First-principles data

[HSE06] Tl2MnSnTe4 [No. 121], -1% biaxial strain in the (001) plane: net moment = 0.00 μB per atom
[rev-vdW-DF2] Pd3InSn2 [No. 99]: energy of formation = -0.39 eV per atom
[GLLB-SC] HfS2Br2 [No. 12], +3% biaxial strain in the (001) plane: calculated band gap = 2.73 eV
[HSE06] Zr4HfAlN6 [No. 12], +0.5% biaxial strain in the (001) plane: density of states within about 0.4 eV of the Fermi level = 0.207 states/eV per atom, energy relative to the unstrained cell = 0.804 meV/atom, mean in-plane stress, positive in tension = 1.978 GPa
[MACE-MPA-0 (machine-learned potential)] Li2FeBr5 [Cm]: energy of formation = -1.14 eV per atom
[MVS] GaN [No. 160]: mean electron mass = 0.19 electron masses [experiment: GaN (wurtzite, P63mc): electron mass 0.2 m_e (300 K)]
[PBEsol] ordered CdSe0.8Te0.2 [No. 139]: energy of formation = -0.41 eV per atom
[PBEsol] Cr5B3 [I4/mcm]: volume = 8.9 Å³ per atom [experiment: volume 9.91 Å³/atom (diffraction)]
[HSEsol] TiRuPtZn [No. 216]: density of states within about 0.4 eV of the Fermi level = 0.104 states/eV per atom
[LDA] ReCr5 [No. 65]: energy of formation = 0.03 eV per atom
[TASK] SiSe2 [P-3m1]: calculated band gap = 1.40 eV [experiment: SiSe2 (phase not stated): band gap 2.4 eV]
[MACE-MPA-0 (machine-learned potential)] Zn5CdSnO8 [No. 71]: volume = 11.7 Å³ per atom
[HSE03] La3Ru2Ga3 [No. 12]: density of states within about 0.2 eV of the Fermi level = 0.474 states/eV per atom
[sX-LDA] Sn2HfBr8 [No. 12]: calculated band gap = 2.75 eV
[AM05+U+SOC] CaSc2FeS6 [No. 148]: calculated band gap = 0.00 eV
[HSE06] CoCu3Al6 [No. 156]: energy of formation = -0.27 eV per atom
[PBEsol] FeHg2SeTe2 [No. 12] (remark: doubtful: the cells may differ in a second way, such as a distortion that only some of them made, so their differences needn't come from the stated change): volume = 24.2 Å³ per atom
[HSE06] FeO2Cl [No. 12]: largest spin moment on one atom = 4.183 μB
[r2SCAN] AgCu2Sn5 [No. 8]: mean distance from the Sn site to its first shell of neighbours = 3.356 Å
[SOGGA11] BaAuGe3 [No. 107]: density of states within about 0.2 eV of the Fermi level = 0.240 states/eV per atom
[G0W0+BSE] bcc Ar [Im-3m]: binding energy of the lowest direct exciton = 2.567 eV, energy of the lowest bright exciton = 10.84 eV, refractive index at 589 nm with excitons = 1.307 [experiment: Ar (solid, Fm-3m): exciton binding energy 2.36 eV (depends on the exciton model applied), refractive index 1.29 (20 K)]
[rVV10] C12H8AuN5O3 [C2]: calculated smallest direct gap = 1.222 eV
[PET-MAD-S 1.6 (machine-learned potential)] Nb2GeAs3 [No. 115]: lowest optical phonon at the zone centre (negative if imaginary) = 107.2 cm⁻¹
[HSE06] Fe2CoNiGe8 [No. 71]: calculated band gap = 0.00 eV
[MACE-MPA-0 (machine-learned potential)] Nb2TiTa5 [No. 44]: shear modulus (Hill average) = 26.78 GPa, Young's modulus (Hill average) = 76.34 GPa, Poisson's ratio (Hill average) = 0.425, longitudinal speed of sound in a polycrystal = 3.975 km/s, transverse speed of sound in a polycrystal = 1.433 km/s, elastic Debye temperature = 184.5 K
[N12-SX] theta-Al2Cu: calculated band gap = 0.00 eV [experiment: band gap 0 eV (Al2Cu type, a metal, no gap)]
[r2SCAN] IrAgCu2Al4 [No. 156], +0.8% uniaxial strain along [0001]: volume = 15.0 Å³ per atom
[PET-OMat-S (machine-learned potential)] Ag2Fe3Ge [No. 166] (remark: not the ground state): lowest optical phonon at the zone centre (negative if imaginary) = 89.59 cm⁻¹
[HSE06] LiZrIrSi [No. 216]: elastic constant C44 = 108.0 GPa, Poisson's ratio (Hill average) = 0.289, longitudinal speed of sound in a polycrystal = 5.677 km/s, transverse speed of sound in a polycrystal = 3.094 km/s, elastic Debye temperature = 420.2 K
[HSE06] MgCdZnSe3 [No. 186], at 6 GPa: mean electron mass = 0.15 electron masses
[PET-OMat-S (machine-learned potential)] CaPd4O8 [R-3m]: volume = 14.5 Å³ per atom
[PET-OMAD-S (machine-learned potential)] WRu5Al4 [P4/mmm]: bulk modulus = 221 GPa